Calculated properties

| crystal | symmetry | case | theory | remark | highest Γ-point phonon frequency [1/cm] | measured |
|---|---|---|---|---|---|---|
| Sr2BaO3 | #164 | -3% strain along [0001], no Poisson relaxation | rigid-ion Morse (force field) | without LO-TO splitting | 468 | - |
| ScInO3 | #146 | - | MACE-MPA-0 (machine-learned potential) | without LO-TO splitting | 587 | - |
| VAu4O4 | #121 | - | PET-OMat-S (machine-learned potential) | without LO-TO splitting | 733 | - |
| V2GeO | #65 | - | DFT-PBE | without LO-TO splitting | 564 | - |
| NiCo2Fe | #187 | - | EAM (force field) | without LO-TO splitting | 308 | - |
| B3 AlP | - | +3.38% [110]/[001] shear strain | DFT-PBE | without LO-TO splitting | 437 | unstrained AlP (F-43m): zone-centre TO phonon 13.2 THz |
| NiSi | Pmmn | -1.2% uniaxial strain along [010] | DFT-PBEsol | without LO-TO splitting | 415 | NiSi (Pnma): highest zone-centre phonon 398 cm⁻¹ (film, Raman scattering at room temperature) |
| orthorhombic NaTaO3 | Pnma | -1% uniaxial strain along [001] | DFT-PBE | without LO-TO splitting | 917 | - |
| Ni2Fe2Mn | #123 | - | PET-OMat-S (machine-learned potential) | without LO-TO splitting | 273 | - |
| CdF2 | - | 2D sheet, +3.2% uniaxial strain along the shortest lattice vector, other dimensions fixed | DFT-PBE | without LO-TO splitting | 297 | - |
| GaAlAg2S4 | #82 | - | PBEsol+D3(BJ) | without LO-TO splitting | 444 | - |
| ceria (CeO2) | #225 | ε_[110] = -1%, uniaxial | PET-OMat-S (machine-learned potential) | without LO-TO splitting | 421 | unstrained CeO2 (cubic fluorite, Fm-3m): highest zone-centre phonon 462 cm⁻¹ (powder, Raman spectroscopy) |
| ZnCdMg2O4 | #156 | biaxially strained by -1% in the (11-20) plane | PET-OMat-S (machine-learned potential) | without LO-TO splitting | 610 | - |
| GaInS2 | #164 | - | PBE+D3(BJ) | without LO-TO splitting | 323 | - |
| CdSnS2 | #123 | - | PET-MAD-S 1.6 (machine-learned potential) | without LO-TO splitting | 160 | - |
| TiO2 | #180 | - | DFT-PBE | without LO-TO splitting | 953 | TiO2 (rutile, P42/mnm): highest zone-centre phonon 826 cm⁻¹ (Raman) |
| YScIn4As5N | #156 | - | PET-OMat-S (machine-learned potential) | without LO-TO splitting | 515 | - |
| CdZnLi2P2 | #115 | ε_[100] = +2%, uniaxial | DFT-PBE | without LO-TO splitting | 364 | - |
| AgRu3 | #65 | - | DFT-PBEsol | without LO-TO splitting | 253 | - |
| NbTaC2 | #187 | biaxially strained by -0.8% in the (0001) plane | PET-OMat-S (machine-learned potential) | without LO-TO splitting | 649 | - |
| AlInPSb | #25 | (001) in-plane biaxial strain of +2%, no out-of-plane cell relaxation | PET-OMat-S (machine-learned potential) | without LO-TO splitting | 327 | - |
| CuPt-ordered GaInP2 | - | biaxially strained by -2.4% in the (10-10) plane | GFN1-xTB (tight binding) | without LO-TO splitting | 367 | unstrained GaInP2 (alloy, F-43m): highest zone-centre phonon 372 cm⁻¹ (infrared transmission) |
| CsNS | #38 | - | DFT-PBEsol | without LO-TO splitting | 1056 | - |
| Mo3Ti | #223 | - | EAM (force field) | without LO-TO splitting | 331 | - |
| SnSiGe2 | P-4m2 | +1.2% uniaxial strain along [001] | DFT-PBE | without LO-TO splitting | 352 | - |
| AgHF2 | #166 | lattice fixed to that of NaHF2 | DFT-PBEsol | without LO-TO splitting | 1940 | - |
| ZrSiO4 | #216 | lattice fixed to that of TiSiO4 | DFT-PBEsol | without LO-TO splitting | 1256 | unstrained ZrSiO4 (zircon, tetragonal, I41/amd): highest zone-centre phonon 1008 cm⁻¹ (Raman spectroscopy) |
| Si2GeSn | #115 | (110) in-plane biaxial strain of +1%, no out-of-plane cell relaxation | GFN1-xTB (tight binding) | without LO-TO splitting | 344 | - |
| Be7HgS6Te2 | #156 | - | SevenNet-0 (machine-learned potential) | without LO-TO splitting | 643 | - |
| CdMg6O7 | #166 | - | MACE-MPA-0 (machine-learned potential) | without LO-TO splitting | 593 | - |
| HfNbSiGeO8 | Cm | - | MACE-MPA-0 (machine-learned potential) | without LO-TO splitting | 721 | - |
| CsCl | #221 | biaxially strained by -1.5% in the (110) plane | PET-OMAD-S (machine-learned potential) | without LO-TO splitting | 105 | CsCl (Pm-3m): highest zone-centre phonon 101 cm⁻¹ (film, far-infrared transmission) |